Calculated properties

According to rVV10, a (110) film of Co2Pd (about 7 Å thick ({100} on the underlying cubic axes), with Cu for the outermost Pd) has a vacuum work function of 4.9 eV.
At the PBE level, the (1 0 0) facet of SrAl₄ in I4/mmm, No. 139 (8.8 Å film) shows a vacuum work function of 3.3 eV. In experiments on SrAl4 (body-centred tetragonal, I4/mmm), the work function is 3.05 eV (film, (001) face, UPS secondary electron cutoff).
At the PBEsol level, the (0 1 0) facet of W₃Re in Immm, No. 71 (8.9 Å film) shows a vacuum work function of 5.0 eV.
According to vdW-DF-C09, the (0001) facet of hexagonal close-packed silver (11.8 Å film) has a vacuum work function of 4.6 eV. When Ag (phase not stated) is measured, the work function is 4.3 eV (vacuum work function).